{"compound": "AuAs", "space_group": "Cmcm, #63", "method": "DFT-PBEsol", "volume [Å^3/atom]": 21}
{"compound": "CuCl₃", "space_group": "C2/m, #12", "system": "-1.2% uniaxial deformation along [001]", "method": "r2SCAN+D3(BJ)", "net magnetic moment μ [μB/atom]": 0.0}
{"compound": "TaMoSiC3", "space_group": "P3m1", "method": "PET-OMat-S (machine-learned potential)", "compression modulus [GPa]": 199}
{"compound": "Zn₂Cu₂CaB", "space_group": "P4/mmm, #123", "method": "PET-OMat-S (machine-learned potential)", "volume [Å^3/atom]": 15}
{"compound": "AgAu₄Ni", "space_group": "P4/mmm, #123", "method": "DFT (r2SCAN)", "cell length a [angstrom]": 2.904, "unit-cell edge length c [angstrom]": 11.58, "ρ [g/cm3]": 16.23, "average nearest-neighbour interatomic distance [angstrom]": 2.768, "shortest center-to-vertex distance in the Ni coordination polyhedron [angstrom]": 2.633, "longest Ni bond length in the first coordination shell [angstrom]": 2.904}
{"compound": "CaMgTe₂", "space_group": "P4/mmm, #123", "method": "DFT-PBEsol", "compression modulus [GPa]": 44}
{"compound": "AlInAgZr", "space_group": "Pmmm, #47", "method": "DFT (r2SCAN)", "volume [Å^3/atom]": 19}
{"compound": "Hf₂N₂O", "space_group": "I4/mmm, #139", "method": "hybrid DFT (HSE06)", "computed energy band gap [eV]": 3.0}
{"compound": "La₂Sb", "space_group": "P4/nmm, #129", "method": "HISS", "volume [Å^3/atom]": 34, "lab value": "La2Sb (I4/mmm): volume 32.32 Å³/atom (diffraction)"}
{"compound": "In₃AlP₃Sb", "space_group": "Pm, #6", "system": "-2.4% uniaxial deformation along [100]", "method": "DFT-PBEsol", "strain energy [meV atom⁻¹]": 2.500, "uniaxial stress (+ tensile, − compressive) [GPa]": -1.243}
{"compound": "GaNiMo", "space_group": "I4mm, #107", "method": "DFT (r2SCAN)", "density of states within about 0.2 eV of the Fermi energy [states/eV per atom]": 0.639, "average band velocity magnitude at EF [10⁵ m/s]": 3.855, "ħω_p (directional average) [eV]": 5.003, "Drude plasma frequency for light polarized in the basal plane [eV]": 5.371, "ħω_p,c [eV]": 4.170, "direction-averaged resistivity scaling figure of merit (ρ0λ) [10⁻¹⁶ Ω m²]": 9.643}
{"compound": "K2WO4", "space_group": "I-42m", "method": "MACE-MPA-0 (machine-learned potential)", "c44 [GPa]": 2.99, "Poisson's ratio (Hill)": 0.432, "aggregate compressional wave velocity VP [km/s]": 2.907, "S-wave velocity of the polycrystalline material [km/s]": 1.004, "elastic Debye temperature θD [K]": 113.9}
{"compound": "MgTi₂", "space_group": "Cmcm, #63", "method": "DFT-PBEsol", "lowest zone-center optical phonon frequency (negative if imaginary) [cm⁻¹]": -84.93}
{"compound": "Al₄InP₅", "space_group": "R3m, #160", "method": "hybrid DFT (HSE06)", "volume [Å^3/atom]": 21}
{"compound": "GaBr₂I", "space_group": "P6₃/mmc, #194", "system": "(112̄0) biaxial strain, ε∥ = -1.5%, ε⊥ = 0", "method": "hybrid DFT (HSE06)", "computed energy band gap [eV]": 1.7}
{"compound": "Cu₈Ni₂IrCo", "space_group": "I4/mmm, #139", "method": "DFT (LDA)", "remark": "doubtful: it includes the strain energy of another functional's geometry", "formation enthalpy [eV per atom]": 0.1}
{"compound": "Co₄IrTa", "space_group": "F4̄3m, #216", "method": "TM", "net magnetic moment μ [μB/atom]": 1.0}
{"compound": "TeO3", "space_group": "R-3c", "system": "+1.6% uniaxial strain along [0001], other dimensions held", "method": "GW (G0W0 from HSE06)", "computed energy band gap [eV]": 3.7, "lab value": "unstrained TeO3 (R-3c): band gap 3.1 eV (reanalysis of a published diffuse reflectance spectrum)"}
{"compound": "In₂C₃N₆", "space_group": "C2/m, #12", "method": "DFT (r2SCAN)", "mean distance between the indium site and the 7 closest atoms [angstrom]": 2.354}
{"compound": "TlCu₂Mg₃", "space_group": "P4/mmm, #123", "method": "DFT-PBEsol", "lowest zone-center optical phonon frequency (negative if imaginary) [cm⁻¹]": 43.13}
{"compound": "Al₅CuCo₂", "space_group": "Pm, #6", "method": "DFT (r2SCAN)", "density of states within about 0.2 eV of the Fermi energy [states/eV per atom]": 0.321}
{"compound": "LiNaTe", "space_group": "Pnma, #62", "method": "PET-OMat-S (machine-learned potential)", "volume [Å^3/atom]": 25, "lab value": "volume 25.07 Å³/atom (diffraction)"}
{"compound": "GaIn₂As₃", "space_group": "Imm2, #44", "method": "vdW-DF3-opt2", "formation enthalpy [eV per atom]": -0.2}
{"compound": "SnZr₄PN₂", "space_group": "P6̄m2, #187", "method": "DFT (r2SCAN)", "density of states within about 0.2 eV of the Fermi energy [states/eV per atom]": 0.323}
{"compound": "Ta2VC", "space_group": "P63/mmc", "system": "on the lattice of Ta2AlC", "method": "DFT (r2SCAN)", "computed energy band gap [eV]": 0.0}
{"compound": "InAl2AsP2", "space_group": "P3m1", "method": "DFT (LDA)", "S-wave velocity of the polycrystalline material [km/s]": 3.282, "elastic Debye temperature θD [K]": 386.4}
{"compound": "Mg3Zn2Se5", "space_group": "R-3m", "method": "GW (G0W0 from r2SCAN)", "computed direct band gap [eV]": 2.160}
{"compound": "SnIn₂Ag", "space_group": "Cm, #8", "method": "hybrid DFT (HSE06)", "remark": "doubtful", "density of states within about 0.2 eV of the Fermi energy [states/eV per atom]": 0.423}
{"compound": "Ga₂B₃P₅", "space_group": "Imm2, #44", "method": "DFT (r2SCAN)", "directional harmonic mean hole mass ⟨1/mh*⟩⁻¹ [m0]": 0.350}
{"compound": "MoNbZr₂C₃", "space_group": "R3m, #160", "method": "DFT-PBEsol", "remark": "without LO-TO splitting", "highest phonon wavenumber at q = 0 (without LO–TO splitting) [cm⁻¹]": 663}
{"compound": "Mg2SiTe4", "space_group": "I-42m", "method": "HLE16", "me* [m0]": 1.11}
{"compound": "WTi₅", "space_group": "P4/mmm, #123", "method": "GAM", "volume [Å^3/atom]": 17}